Formula & Space group & System & Method & Result & expt. \\
\hline
Cs₂Tl₂Br₃Cl₃ & No. 42 & +0.8% strain applied along the [010] axis & r2SCAN0 & calculated smallest direct gap 2.883 eV & - \\
Pt3Zn3Sn2 & Pmm2 & -2.4% uniaxial strain along [100] & PBEsol & density of states within about 0.2 eV of the Fermi level 0.316 states/eV per atom; energy relative to the unstrained cell 1.781 meV/atom; uniaxial stress, positive in tension -1.613 GPa & - \\
LiAgGa2Si2 & P-3m1 & at 6 GPa & PBE & change in volume -10.29 % & - \\
Bi₅SbS₉ & - & atomically thin sheet & HSE03 & calculated smallest direct gap 1.514 eV & - \\
Ga₂AlP₂As & No. 156 & - & MACE-MPA-0 (machine-learned potential) & elastic constant C44 35.56 GPa; Poisson's ratio (Hill average) 0.289; Vickers hardness (empirical estimate) 6.072 GPa; longitudinal speed of sound in a polycrystal 5.924 km/s; transverse speed of sound in a polycrystal 3.225 km/s; elastic Debye temperature 383.9 K & - \\
titanium monosilicide & No. 65 & +3% biaxial (100) strain at constant perpendicular cell length & PBEsol & mean distance to the nearest neighbour 2.662 Å; shortest distance from Si to its first shell of neighbours 2.662 Å; longest distance from Si to its first shell of neighbours 2.879 Å & - \\
γ-copper(I) bromide & - & +2% equibiaxial strain in (001) & r2SCAN & volume 23.1 Å³/atom & unstrained CuBr (F-43m): volume = 23.09 Å³/atom (diffraction) \\
MnP-type nickel germanide & - & -1% equibiaxial strain in (001) & WC & calculated band gap 0.00 eV & - \\